Within PET-MAD-S 1.6 (machine-learned potential), BaNiSnTe$_{4}$ (barium nickel tin telluride) (space group I$\bar{4}$) (ε$_{biax}$ = +0.75% in the (001) plane) is found to have a mean atomic volume of 32 A^3/atom.
Within PET-OMAD-S (machine-learned potential), Ge$_{2}$TiSiN$_{4}$ (space group I$\bar{4}$) is found to have a mean atomic volume of 13 A^3/atom.
Within PET-OMat-S (machine-learned potential), WCrO$_{6}$ (tungsten chromium oxide) (space group P6/mmm) is found to have a mean atomic volume of 15 A^3/atom.
Mg$_{3}$Zn$_{2}$CdS$_{3}$Se$_{3}$ (space group P31m) was studied in PET-OMAD-S (machine-learned potential), where its mean atomic volume equals 23 A^3/atom.
As measured, MnSe (P63mc) has a volume of 24.70 Å³/atom (diffraction). Within SevenNet-0 (machine-learned potential), manganese monoselenide (space group R$\bar{3}$m) is found to have a mean atomic volume of 20 A^3/atom.
CaSrHf$_{2}$O$_{6}$ (calcium strontium hafnium oxide) (space group Pmm2) was studied in MACE-MPA-0 (machine-learned potential), where its mean atomic volume equals 14 A^3/atom.
Within GGA-PBE, cubic SrHfO3 (space group Pm-3m) is found to have a mean atomic volume of 14 A^3/atom.
Within r²SCAN, Co5Ge2Si3 (space group C2/m) (remark: doubtful: it relaxed to a cell whose proportions differ from the given one's by over 8%) is found to have a mean atomic volume of 11 A^3/atom.
BaFe2HfO6 (space group R3) was studied in GGA-PBEsol, where its mean atomic volume equals 12 A^3/atom.
Within SevenNet-l3i5 (machine-learned potential), Mg$_{3}$SnO (magnesium tin oxide) (space group Pm$\bar{3}$m) is found to have a mean atomic volume of 16 A^3/atom.
BaSrSnTiO$_{6}$ (space group Pmm2) was studied in TPSS, where its mean atomic volume equals 13 A^3/atom.
Within Stillinger-Weber (force field), Hg$_{3}$Zn$_{2}$SeTe$_{4}$ (space group R3m) is found to have a mean atomic volume of 30 A^3/atom.
Within GGA-PBEsol, Na$_{3}$Ag$_{3}$O$_{2}$I$_{2}$ (space group P$\bar{4}$m2) is found to have a mean atomic volume of 19 A^3/atom.
As measured, unstrained SiO2 (C2221) has a volume of 15.08 Å³/atom (diffraction). silicon(IV) oxide (space group C222$_{1}$) (+3% [001] uniaxial strain) was studied in non-SCC DFTB (tight binding), where its mean atomic volume equals 14 A^3/atom.
Within PET-OMAD-S (machine-learned potential), In4AlPAs4 (space group Cm) is found to have a mean atomic volume of 26 A^3/atom.
Experimentally, unstrained MgH2 (P42/mnm) has a volume of 10.27 Å³/atom (diffraction). Within GGA-PBEsol, γ-MgH2 (space group Pbcn) (+2% biaxial strain in the (001) plane) is found to have a mean atomic volume of 10 A^3/atom.